Computed values

DFT-PBEsol predicts that TiZrSi<sub>2</sub> in Pmc2<sub>1</sub> (+1% uniaxial strain parallel to [001]) has a density of states within about 0.2 eV of the Fermi level of 0.299 states/eV per atom, an energy relative to the unstrained cell of 0.833 meV/atom and a uniaxial stress, positive in tension of 1.721 GPa.
DFT-PBEsol gives La2MnN2Cl2 in I4/mmm a density of states within about 0.2 eV of the Fermi level of 0.336 states/eV per atom and a spin polarisation near the Fermi level of -80.75 %.
optB88-vdW predicts that AlCu<sub>2</sub>Co<sub>2</sub> in Imm2 (-1% uniaxial strain parallel to [100]) has a density of states within about 0.2 eV of the Fermi level of 0.661 states/eV per atom, a spin polarisation near the Fermi level of -36.39 % and a largest spin moment on one atom of 1.395 μB.
DFT-PBEsol predicts that B11 AgZr in P4/nmm has a density of states within about 0.2 eV of the Fermi level of 0.562 states/eV per atom and a mean Fermi velocity of 4.781 10⁵ m/s.
revTPSS predicts that BeGeAs2 in R3m (on the lattice of BeSnAs2) has a density of states within about 0.2 eV of the Fermi level of 0.059 states/eV per atom.
DFT-r2SCAN predicts that Al<sub>2</sub>Mg in P-3m1 has a density of states within about 0.2 eV of the Fermi level of 0.338 states/eV per atom and a mean Fermi velocity of 12.18 10⁵ m/s.
DFT-PBEsol predicts that GaAgSeTe in P3m1 (remark: doubtful) has a density of states within about 0.2 eV of the Fermi level of 0.093 states/eV per atom.
DFT-r2SCAN gives NiCu in P-6m2 (constrained to the PdNi lattice) (remark: doubtful) a density of states within about 0.2 eV of the Fermi level of 0.956 states/eV per atom and a spin polarisation near the Fermi level of -60.64 %.
DFT (LDA) gives Co<sub>2</sub>Mn<sub>2</sub>ZrCa in Imm2 (+2% equibiaxial strain in (001), other strain components zero) a density of states within about 0.2 eV of the Fermi level of 1.128 states/eV per atom, a spin polarisation near the Fermi level of -8.38 % and a largest spin moment on one atom of 1.915 μB.
DFT-PBEsol gives TiVO<sub>4</sub> in Cmmm a density of states within about 0.2 eV of the Fermi level of 0.464 states/eV per atom, a spin polarisation near the Fermi level of 97.33 % and a largest spin moment on one atom of 0.917 μB.
DFT-PBEsol predicts that Cu<sub>4</sub>NiCo<sub>2</sub>Ir in P4/mmm (constrained to the IrCo<sub>2</sub>NiAl<sub>4</sub> lattice) has a density of states within about 0.2 eV of the Fermi level of 1.066 states/eV per atom, a spin polarisation near the Fermi level of -59.60 % and a largest spin moment on one atom of 1.674 μB.
DFT-r2SCAN gives NiPt<sub>2</sub>CoSi<sub>2</sub> in R3m (at 3 GPa) a density of states within about 0.2 eV of the Fermi level of 0.601 states/eV per atom.
DFT-PBEsol predicts that Al<sub>2</sub>Co<sub>3</sub>Mn<sub>3</sub>N<sub>2</sub> in Pmmm has a density of states within about 0.2 eV of the Fermi level of 0.787 states/eV per atom, a spin polarisation near the Fermi level of -5.72 % and a largest spin moment on one atom of 0.786 μB.
DFT-r2SCAN gives VTi<sub>2</sub>HfSi<sub>4</sub> in Pmmm a density of states within about 0.2 eV of the Fermi level of 0.534 states/eV per atom.
DFT-PBEsol gives Cr<sub>3</sub>Mo<sub>3</sub>Ge<sub>2</sub> in R32 a density of states within about 0.2 eV of the Fermi level of 0.684 states/eV per atom.
DFT-PBEsol gives rock-salt TiN in Fm-3m (+1.6% biaxial strain in the (111) plane) a density of states within about 0.2 eV of the Fermi level of 0.417 states/eV per atom, a mean Fermi velocity of 7.058 10⁵ m/s, an energy relative to the unstrained cell of 8.177 meV/atom and a mean in-plane stress, positive in tension of 8.838 GPa.
DFT-PBEsol predicts that Ni<sub>2</sub>FeMo in P4/mmm (remark: doubtful: the run may have ended in a false, metastable or unconverged electronic or spin state) has a density of states within about 0.2 eV of the Fermi level of 2.314 states/eV per atom, a mean Fermi velocity of 1.665 10⁵ m/s and a largest spin moment on one atom of 0.000 μB.
DFT (LDA) predicts that rock-salt InAs in Fm-3m has a density of states within about 0.2 eV of the Fermi level of 0.614 states/eV per atom and a mean Fermi velocity of 8.276 10⁵ m/s.
DFT-PBEsol predicts that Pd<sub>2</sub>ThSi<sub>2</sub> in I4/mmm (+2.4% equibiaxial strain in (001), other strain components zero) has a density of states within about 0.2 eV of the Fermi level of 0.454 states/eV per atom, an energy relative to the unstrained cell of 19.89 meV/atom and a mean in-plane stress, positive in tension of 7.109 GPa.
DFT-PBEsol predicts that Li2VSe2 in P-4m2 (+6.75% shear strain between [001] and [100]) has a density of states within about 0.2 eV of the Fermi level of 0.457 states/eV per atom, a spin polarisation near the Fermi level of 94.11 %, a largest spin moment on one atom of 2.481 μB, an energy relative to the unstrained cell of 1.923 meV/atom and a shear stress of 0.446 GPa.
PBE+D3(BJ) predicts that Ti<sub>2</sub>S<sub>3</sub>Se in P3m1 has a density of states within about 0.2 eV of the Fermi level of 0.224 states/eV per atom.
DFT-PBE predicts that dhcp Al in P6<sub>3</sub>/mmc (+2% equibiaxial strain in (0001)) has a density of states within about 0.2 eV of the Fermi level of 0.430 states/eV per atom, a mean Fermi velocity of 12.76 10⁵ m/s, an energy relative to the unstrained cell of 6.568 meV/atom and a mean in-plane stress, positive in tension of 2.625 GPa.
DFT-PBEsol gives TiGe in Fm-3m (constrained to the ZrGe lattice) a density of states within about 0.2 eV of the Fermi level of 0.361 states/eV per atom and a mean Fermi velocity of 3.300 10⁵ m/s.
rev-vdW-DF2 predicts that MoNbS<sub>4</sub> in Cm has a density of states within about 0.2 eV of the Fermi level of 0.506 states/eV per atom, a shear modulus (Hill average) of 36.22 GPa, a Young's modulus (Hill average) of 89.73 GPa and a Poisson's ratio (Hill average) of 0.239.
PBE+rVV10L gives HfMoTiN3 in Imm2 a density of states within about 0.2 eV of the Fermi level of 0.401 states/eV per atom.
r2SCAN+rVV10 gives TiVHfO<sub>6</sub> in P3m1 (at 10 GPa) a density of states within about 0.2 eV of the Fermi level of 0.258 states/eV per atom, a spin polarisation near the Fermi level of 100 % and a largest spin moment on one atom of 1.073 μB.
DFT-PBEsol predicts that NbCo2Pt in P4/mmm (-2% uniaxial strain along [110]) has a density of states within about 0.2 eV of the Fermi level of 0.545 states/eV per atom, a mean Fermi velocity of 3.040 10⁵ m/s, a spin polarisation near the Fermi level of -31.24 %, a largest spin moment on one atom of 0.452 μB, an energy relative to the unstrained cell of 6.900 meV/atom and a uniaxial stress, positive in tension of -8.619 GPa.
DFT (LDA) gives L1₂-ordered Pt<sub>3</sub>Ag a density of states within about 0.2 eV of the Fermi level of 0.849 states/eV per atom.
DFT-PBEsol predicts that Al<sub>3</sub>In in Cmmm has a density of states within about 0.2 eV of the Fermi level of 0.401 states/eV per atom, a mean Fermi velocity of 11.45 10⁵ m/s, a shear modulus (Hill average) of 17.05 GPa, a Young's modulus (Hill average) of 47.07 GPa, a Poisson's ratio (Hill average) of 0.380 and a longitudinal speed of sound in a polycrystal of 4.505 km/s.
RPBE predicts that NbMg<sub>7</sub> in Fm-3m (remark: doubtful) has a density of states within about 0.2 eV of the Fermi level of 0.378 states/eV per atom.
DFT-PBEsol gives Zn<sub>2</sub>Na in P6/mmm (at 16 GPa) a density of states within about 0.2 eV of the Fermi level of 0.250 states/eV per atom.
DFT-PBEsol gives B1 ZrN a density of states within about 0.2 eV of the Fermi level of 0.326 states/eV per atom, a mean Fermi velocity of 10.33 10⁵ m/s, a shear modulus (Hill average) of 160.3 GPa, a Young's modulus (Hill average) of 401.5 GPa, an elastic constant C11 of 589.9 GPa and an elastic constant C12 of 110.6 GPa. As measured, ZrN (Fm-3m) has a shear modulus of 153 GPa (rock salt, average shear modulus), a Young's modulus of 392 GPa (polycrystal, sound velocity), a C11 of 471 GPa (rock salt) and a C12 of 88 GPa (rock salt).